Computed values

| compound | symmetry | case | theory | theoretical band gap [eV] | expt. |
|---|---|---|---|---|---|
| Cu2Ba2STeF2 | P4mm | - | revTPSS | 1.36 | - |
| GaAlSe3 | Cmc21 | +2% uniaxial strain along [001] | HSE06+D3(BJ) | 1.71 | - |
| L21 Fe2MnSi | - | biaxially strained by -2% in the (001) plane | hybrid DFT (HSE06) | 0.00 | - |
| 8H-SiC | P63mc | +5.4% shear strain between [11-20] and [1-100] | DFT (LDA) | 1.21 | unstrained SiC (8H, P63mc): band gap 2.86 eV (indirect, exciton gap) |
| Al2Ga6P5Sb3 | R3m | biaxially strained by +0.8% in the (11-20) plane | DFT (PBEsol) | 0.00 | - |
| C18H18Br2N2O2 | P-1 | pressure: 2 GPa | sX-LDA | 3.81 | - |
| SbPS2Se2 | P1 | - | DD-r2SCANH | 1.81 | - |
| gallium niobate | Cmmm | - | TASK | 2.67 | - |
| Ba2AlO4 | I4/mmm | on the lattice of Ba2InO4 | hybrid DFT (HSE06) | 0.00 | - |
| Al3InBAs5 | R3m | +0.75% [11-20]/[1-100] shear strain | hybrid DFT (HSE06) | 0.25 | - |
| tin manganese telluride (Sn2MnTe4) | C2/m | parallel (FM) spin order | hybrid DFT (HSE06) | 0.00 | - |
| ScSeTe | P-1 | - | GW (G₀W₀@HSE06) | 1.18 | - |
| Mg2SnHg2S5 | R3m | at 4 GPa | hybrid DFT (HSE06) | 0.00 | - |
| silver indium sulfide | R-3m | - | vdW-DF2 | 0.00 | AgInS2 (orthorhombic): band gap 1.98 eV (bulk value) |
| vanadium nickel aluminum boride (V2NiAl2B2) | Cmmm | biaxially strained by -1% in the (001) plane | DFT (r2SCAN) | 0.00 | - |
| Ni-Au-In compound Ni4AuIn | C2/m | - | BEEF-vdW | 0.00 | - |
| rhodium palladium arsenide (RhPdAs) | P4/nmm | +1.6% strain applied along the [100] axis | LAK | 0.00 | - |
| C50H48N6Se2 | P-1 | - | PBE0 | 1.77 | - |
| LaScSi | I4/mmm | - | PBEsol+SOC | 0.00 | - |
| Ir-Sn compound IrSn2 | Fm-3m | biaxially strained by -0.75% in the (110) plane | hybrid DFT (HSE06) | 0.00 | unstrained IrSn2 (Fm-3m): band gap 0 eV (a metal, no gap) |
| Sc-Ga compound Sc3Ga | Immm | - | hybrid DFT (HSE06) | 0.00 | - |
| calcium strontium titanium oxide (CaSrTi2O6) | I-42m | pressure: 4 GPa | hybrid DFT (HSE06) | 3.80 | - |
| tetragonal lanthanum vanadate | - | - | ωB97X | 9.55 | LaVO4 (monoclinic monazite, P21/c): band gap 3.5 eV (powder) |
| C5H4N2O3Se2 | P-1 | at 6 GPa | optB86b-vdW | 1.65 | - |
| Hf-Mn-Rh compound Hf4MnRh3 | P4/mmm | +1.6% strain applied along the [110] axis | DFT (PBEsol) | 0.00 | - |
| Cu3AsTe4 | I-42m | +1.5% [110]/[001] shear strain | hybrid DFT (HSE06) | 0.00 | - |
| magnesium zinc oxide (Mg4Zn3O7) | R-3m | pressure: 2 GPa | LAK | 3.44 | - |
| Pd6AgAl2 | Fmmm | - | hybrid DFT (HSE06) | 0.00 | - |
| Mg2AlSi2 | Immm | -0.8% uniaxial strain along [010] | hybrid DFT (HSE06) | 0.00 | - |
| Ta-Mn-Al compound Ta2Mn3Al | P4/mmm | -3.6% (110) biaxial strain, out-of-plane dimension fixed | LDA+SOC | 0.00 | - |
| SnO | Cmce | at 6 GPa | r2SCAN+D3(BJ) | 1.18 | SnO (P4/nmm) at ambient pressure: band gap 0.7 eV (indirect, approximate) |
| Hg6TeS3Se2 | - | sheet, +2.4% biaxial strain in its plane | DFT (LDA) | 0.44 | - |